Calculated properties

Q: What does optB86b-vdW give for Ta$_{2}$O$_{5}$ (#12) (+1% biaxial strain in the (100) plane)?
A: The m$_{e}$* is 0.73 m0.

Task: estimate the r2SCAN meta-GGA result for niobium tungsten titanium oxide (NbWTi2O8) (Pm).
Answer: electronic DOS in a window of about ±0.4 eV centered on the Fermi energy 0.410 states/eV per atom

Task: estimate the DFT (PBEsol) result for Ta2CrC2 (R-3m) (spins ferromagnetic).
Answer: net magnetization 0.27 μ_B/atom

Task: estimate the DFT (PBE) result for PtNiSi$_{2}$ (#26).
Answer: electronic DOS in a window of about ±0.4 eV centered on the Fermi energy 0.264 states/eV per atom

Task: estimate the HSEsol result for TiSn3S8 (R-3m).
Answer: theoretical band gap 1.32 eV

Q: What does PBE0@PBE give for ordered Hf$_{0.75}$Zr$_{0.25}$O$_{2}$ (#1) (+1.5% biaxial strain in the (001) plane, other dimensions held)?
A: The theoretical band gap is 6.74 eV.

Task: estimate the HSE06@PBE result for ferroelectric LiNbO$_{3}$ (#161) (-1% uniaxial strain along [1-100]).
Answer: theoretical band gap 5.52 eV
In experiments on unstrained LiNbO3 (R3c), the band gap is 4.09 eV (UV absorption edge).

Q: What does AM05 give for TaVN$_{2}$ (#187) (at 6 GPa)?
A: The electronic DOS in a window of about ±0.2 eV centered on the Fermi energy is 0.092 states/eV per atom.

Task: estimate the r2SCAN meta-GGA result for Ag$_{3}$Sb (#25) (+1% biaxial strain in the (100) plane).
Answer: electronic DOS in a window of about ±0.2 eV centered on the Fermi energy 0.304 states/eV per atom and half-trace of the in-plane stress tensor (compression negative) 0.945 GPa

Task: estimate the DFT (PBE) result for GeSc$_{2}$Se$_{2}$Te$_{2}$ (#5) (C2 order) (remark: doubtful: it includes the strain energy of another functional's geometry).
Answer: ΔH$_{f}$ -0.97 eV atom⁻¹

Task: estimate the r2SCANh result for Zn$_{3}$SeTe$_{2}$ (#21) (remark: doubtful: it includes the strain energy of another functional's geometry).
Answer: energy difference ΔE with respect to the I$\bar{4}$m2 ordered configuration -0.375 meV per atom

Task: estimate the DFT (PBE) result for In$_{2}$AlSb$_{3}$ (#156).
Answer: average volume per atom 34.3 Å^3/atom